Computed values

Crystal & Space group & System & experimental value & Functional & Remark & Result \\
\hline
TiZr2N3 & I4/mmm & - & - & r²SCAN & - & ρλ figure of merit for c-axis transport 16.53 10⁻¹⁶ Ω m² \\
GaAl₂BN₄ & I4̄2m & - & - & PET-MAD-S 1.6 (machine-learned potential) & - & isotropic shear modulus μ (Hill approximation) 150.7 GPa; Young's modulus E in the Hill approximation 369.2 GPa; second-order elastic constant C11 351.2 GPa; second-order elastic constant C12 156.3 GPa; second-order elastic constant C13 162.9 GPa; second-order elastic constant C33 347.6 GPa \\
TiNbN2 & P-6m2 & - & - & r²SCAN & - & V/N 10.3 Å³ per atom \\
AgCuAl & P3m1 & - & - & PBEsol & - & electronic density of states near the Fermi level (within about 0.2 eV) 0.305 states/eV per atom; mean Fermi velocity ⟨vF⟩ 9.201 10⁵ m/s; isotropic shear modulus μ (Hill approximation) 39.35 GPa; Young's modulus E in the Hill approximation 106.5 GPa; second-order elastic constant C11 176.5 GPa; second-order elastic constant C12 99.52 GPa \\
zinc-blende GaAs & F-43m & +2.4% uniaxial strain along [110] & - & GFN1-xTB (tight binding) & - & strain energy Es 3.157 meV per atom; uniaxial stress (+ tensile, − compressive) 1.724 GPa \\
germanium triphosphide & R3̄m & - & - & r²SCAN & - & formation energy per atom 0.03 eV atom⁻¹ \\
MoGeSi & I4mm & - & - & PET-OMAD-S (machine-learned potential) & - & lowest zone-center optical phonon frequency (negative if imaginary) 200.2 cm^-1 \\
BeZnSeTe & R3m & uniaxial strain ε = +3% along [0001] & - & RPBE & - & calculated Eg 1.55 eV \\
rock-salt calcium selenide & Fm3̄m & - & - & PBE & - & second-order elastic constant C44 26.90 GPa; νH 0.225; longitudinal sound velocity vl (polycrystalline) 4.936 km s⁻¹; transverse acoustic velocity vT in polycrystalline form 2.942 km s⁻¹; Debye temperature from elastic constants 325.4 K \\
AlIn₂N₂P & I4̄m2 & - & - & SevenNet-0 (machine-learned potential) & doubtful: it relaxed to a cell whose proportions differ from the given one's by over 8% & second-order elastic constant C44 4.22 GPa; νH 0.428; calculated Vickers hardness (empirical relation) 2.208 GPa \\
layered lithium cobalt oxide & - & - & volume 8.04 Å³/atom (298 K, diffraction) & PET-OMAD-S (machine-learned potential) & - & V/N 7.9 Å³ per atom \\
ceria (CeO2) & Fm-3m & -0.75% biaxial strain in the (001) plane & unstrained CeO2 (Fm-3m): density 7132 kg/m³ (296 K) & r²SCAN & - & mass per unit volume 7.196 g/cm3; average distance from each atom to its closest neighbor 2.345 angstrom; shortest O–X distance (X in the first shell) 2.345 angstrom; maximum distance from O to its first-shell neighbors 2.345 angstrom; out-of-plane strain normal to (001) 0.446 % \\